Simulation summary

compound	space group	case	functional	remark	result	measured
Hg2ZnSSe2	Cm	-	LDA	-	calculated E_gap 0.00 eV	-
4H hexagonal Ag	-	under biaxial strain of +2.4% in the (0001) plane	PET-OMat-S (machine-learned potential)	-	average volume per atom 18.3 A^3/atom	unstrained Ag (P63/mmc): volume 18.04 Å³/atom (diffraction)
GeSb2Te4	-	sheet	HSE06@PBE	-	calculated lowest direct bandgap 0.913 eV	-
Si2CGe	R3m	-	PBE	doubtful	average Fermi velocity 6.881 10⁵ m/s	-
In5P4As	Imm2	+1.5% axial strain in the [010] direction	PBE	-	unit-cell edge length a 4.247 angstrom; b lattice parameter 21.55 angstrom; c-axis length 5.952 angstrom; D_calc 4.712 g/cm^3; mean nearest-neighbour (NN) spacing 2.596 angstrom; shortest center-to-vertex distance in the P coordination polyhedron 2.588 angstrom	-
trigonal Te	P3121	-	PBE+D3	-	K_0 30 GPa	bulk modulus 23 GPa (measurement temperature between 1 and 300 K)
lithium silver fluoride (Li2AgF6)	Cmmm	-	PBEsol	-	density of electronic states g(E) within roughly 0.4 eV on either side of the Fermi level 0.700 states/eV per atom; energy relative to the P42/mnm ordering 73.26 meV atom⁻¹	-
mercury manganese telluride (HgMnTe2)	P-4m2	under biaxial strain of -1.5% in the (001) plane	PBE	-	ε_zz (z normal to the (001) plane) 2.053 %	-
A15 V3Si	-	-	LDA	-	average volume per atom 12.2 A^3/atom	volume 13.24 Å³/atom (diffraction)
SnGe2Si3N8	C2/m	-	PBEsol	-	K_0 255 GPa	-
In6Sn intermetallic	C2/m	-	PBEsol	-	formation energy from the elements 0.00 eV per atom	-
Sn2GeSi3N8	Pm	-	PBE	-	shortest center-to-vertex distance in the N coordination polyhedron 1.731 angstrom; longest N bond length in the first coordination shell 2.058 angstrom	-
VAlO3	R3c	spins ferromagnetic	PBE	-	formation energy from the elements -2.53 eV per atom	-
cesium silver yttrium chloride (Cs2AgYCl6)	Fm-3m	-	PBEsol	-	calculated E_gap 3.70 eV	-
barium tungsten oxide (Ba3WO6)	R-3	under biaxial strain of -0.8% in the (0001) plane	PBEsol	-	m_e* 1.01 m0	-
cadmium magnesium sulfide (CdMgS2)	R3m	under biaxial strain of +0.5% in the (0001) plane	PBE	-	calculated E_gap 1.82 eV	-
In6TeSSe4	-	nanosheet, in-plane uniaxial ε = +3.2%, ⊥ shortest lattice translation	PBE	doubtful	IP 5.77 eV	-
PbGeO2	Cm	on the lattice of SnGeO2	rev-vdW-DF2	-	m_e* 0.47 m0	-
tungsten molybdenum oxide (WMoO6)	P4mm	under biaxial strain of -1% in the (001) plane	LDA	-	average volume per atom 13.5 A^3/atom	-
Ge2SSe	-	nanosheet, in-plane uniaxial ε = +0.5%, ⊥ shortest lattice translation	LDA	-	E_vac − E_CBM 3.55 eV	-
MgTiO3	R-3	on the lattice of MgSnO3	r²SCAN	-	lowest zone-center optical phonon frequency (negative if imaginary) 190.6 cm-1; average high-frequency dielectric constant 4.402; mean long-wavelength refractive index 2.098; birefringence Δn (n_e − n_o) -0.298	unstrained MgTiO3 (geikielite (hexagonal), R-3): refractive index 2.19 (mean index)
InAlAsP	Pmm2	-	PBEsol	-	lowest zone-center optical phonon frequency (negative if imaginary) 76.17 cm-1	-
GaAlP2	Cm	-	PBEsol	-	average volume per atom 20.3 A^3/atom	-
hcp Au	P63/mmc	-	PBE	-	average volume per atom 18.0 A^3/atom	volume 17.77 Å³/atom (diffraction)
rutile-type ZrO2	P42/mnm	-	r²SCAN	-	static dielectric constant 34.3	ZrO2 (phase not stated): static permittivity 25 (gate dielectric)
cubic PbZrO3	-	-	PBE	-	average volume per atom 14.7 A^3/atom	PbZrO3 (Pbam): volume 14.27 Å³/atom (100 K, diffraction)
hafnium titanium oxide (Hf2TiO6)	P-3m1	-	PBEsol	-	unit-cell edge length a 3.528 angstrom; c-axis length 8.496 angstrom; D_calc 9.084 g/cm^3; mean nearest-neighbour (NN) spacing 2.105 angstrom	-
gamma-GeTe	-	+2.25% shear deformation between [001] and [010]	rev-vdW-DF2	-	elastic strain energy 2.259 meV atom⁻¹; shear stress 1.227 GPa	-
InAl5	C2/m	-	PBEsol	-	D_calc 3.873 g/cm^3; mean nearest-neighbour (NN) spacing 2.834 angstrom; b lattice parameter 2.968 angstrom; c-axis length 6.069 angstrom; conventional unit cell angle β 104.4 degrees; avg. NN distance at the In site (12 neighbors) 3.003 angstrom	-
LaGa6 intermetallic	Pm-3m	-	PBEsol	-	calculated E_gap 0.00 eV	-
In3SbBi2	Pmm2	under biaxial strain of +2% in the (001) plane	PBE+D3	-	average volume per atom 30.9 A^3/atom	-
ZnSiN2	P3m1	under biaxial strain of +3.6% in the (0001) plane	LDA	-	lowest zone-center optical phonon frequency (negative if imaginary) 167.4 cm-1	-